r²SCAN gives Sn2GeO6(100) (space group P4_2/mnm, tetragonal) a surface energy per unit area of 1.31 J m-2.
r²SCAN predicts that Ga4OSe4 (space group R-3m, rhombohedral) has a formation enthalpy of -0.90 eV atom⁻¹.
In the lab, LiI (Fm-3m) shows a static permittivity of 16.85. r2SCAN+D4 gives LiI (space group P4/nmm, tetragonal) a total (electronic + ionic) dielectric constant of 4.9.
r2SCAN+rVV10, from the optical spectrum predicts that Li5MgPd3GeSb2 (space group Imm2, orthorhombic) has a Drude plasma frequency of 5.35 eV.
a model fitted to full electron-phonon transport (PBEsol, on bands fitted to HSE06's) gives rutile GeO2 (carriers: electrons) an optimal orientation-averaged n-type S²σ from a model fitted to full e-ph matrix elements of 6.1 μW/(cm K²).
r²SCAN predicts that Mg2ZnF6 (space group P4_2/mnm, tetragonal) has an incompressibility of 109 GPa.
r²SCAN gives KNa5(O2)3 (space group Amm2) a modulus of rigidity of 30 GPa and a Young's modulus of 75 GPa.
HSE gives InAl3N4 (space group Pmn21) (temperature: 300, grain: 20) a lattice thermal conductivity along the most conductive direction at room temperature from the Boltzmann transport equation with HSE06 of 83.68 W m⁻¹ K⁻¹, a mean lattice contribution to the thermal conductivity at room temperature with all elements monoisotopic (Boltzmann equation, HSE06) of 79.80 W m⁻¹ K⁻¹, a proportion of heat-carrying phonon scattering due to 4-phonon interactions at room temperature (Peierls-Boltzmann equation, HSE06 hybrid functional) of 2.0 %, a MFP below which phonons contribute 50% of κ_lat at room temperature (HSE06, BTE) of 791.2 nm, an a-axis lattice thermal conductivity at room temperature (BTE, HSE06) of 83.38 W m⁻¹ K⁻¹ and a HSE06 phonon thermal conductivity in the b direction at room temperature from Boltzmann transport theory of 71.49 W m⁻¹ K⁻¹.
GGA-PBEsol gives NaCaLa(O2)F4 (space group Cm, monoclinic) a net magnetic moment μ of 0.00 Bohr magnetons per atom.
HSEsol predicts that WAlAs (space group Fdd2, orthorhombic) has a calculated electronic band gap of 0.00 eV.
Measurements on BaSrTi2O6 (alloy, Pm-3m) find a smallest direct gap of 3.96 eV (film, optical transmittance). HSE gives BaSrTi2O6 (space group P4/mmm, tetragonal) a calculated smallest direct band-gap energy E_g,dir of 3.50 eV.
r²SCAN predicts that NbV2 (space group Fd-3m, cubic) has a theoretical density of 7.14 g/cm^3, a decomposition energy ΔE_d (compound minus competing phases) of 14 meV atom⁻¹, a cohesive energy (E_coh) of 5.28 eV atom⁻¹ and a density of states at the Fermi energy of 1.73 per eV per atom.
HSE predicts that BaLaNb2O3N3 (space group Pc, monoclinic) has a calculated electronic band gap of 2.37 eV.
r2SCAN with independent particles and HSE06's gap gives Tl2TaNbO6 (space group R3) an Abbe's number of 22.7, a variation of the optical absorption onset with polarisation of 0.03 eV, an ion-clamped dielectric constant within the independent-particle approximation (IPA) of 3.92, a maximum theoretical power conversion efficiency (PCE) of a solar absorber layer 500 nm thick of 0.0 % and an absorption coefficient at 589 nm of 0.00 per μm.
strained cells' levels (r2SCAN, without spin-orbit coupling) predicts that In5As3Se3 (space group Pmm2) has a deformation potential constant E_1 for electrons of 2.8 eV.
HSE gives Hg3V2O6 (space group P2_1/c, monoclinic) (remark: or more) a HSE06 hole effective mass along the heaviest direction of 50 m₀.